Cs2AgAuCl6 (Fm-3m): theory against experiment

### Volume
| source | value | notes |
|---|---|---|
| PET-OMat-S (machine-learned potential) | 28.34 Å³/atom | calculated |
| DFT-PBEsol | 26.19 Å³/atom | calculated |
| r2SCAN+rVV10 | 26.65 Å³/atom | calculated |
| experiment | 28.53 Å³/atom | diffraction |

### Lattice constant a
| source | value | notes |
|---|---|---|
| DFT-PBEsol | 10.16 Å | calculated |
| experiment | 10.45 Å | diffraction |